* rhombohedral Hf3Si3N8 (R-3m, #166): MACE-MPA-0 (machine-learned potential) shear modulus (Hill average) 139.3 GPa, Young's modulus (Hill average) 352.6 GPa, elastic constant C11 435.6 GPa, elastic constant C12 149.1 GPa, elastic constant C13 144.8 GPa, elastic constant C33 507.6 GPa
* trigonal WMoS2Se2 (P3m1, #156), +4.5% biaxial strain in the (0001) plane, other dimensions held: rSCAN calculated smallest direct gap 1.090 eV; vs observed: WMoS2Se2 (alloy, P63/mmc): optical gap = 1.74 eV (nanostructure, UV-Vis absorbance)
* monoclinic In2AsAlN4 (Pm, #6): DFT (PBE) density 5.496 g/cm³, mean distance to the nearest neighbour 1.962 Å, lattice constant a 5.462 Å, lattice constant b 3.328 Å, lattice constant c 6.460 Å, β of the conventional cell 94.15 °
* monoclinic Hf2Ti2VSi3 (Pm, #6), -1.5% biaxial strain in the (010) plane: DFT (PBE) lattice constant a 5.132 Å, lattice constant b 3.765 Å, lattice constant c 6.759 Å, density 7.478 g/cm³, mean distance to the nearest neighbour 2.545 Å, shortest distance from Hf to its first shell of neighbours 2.645 Å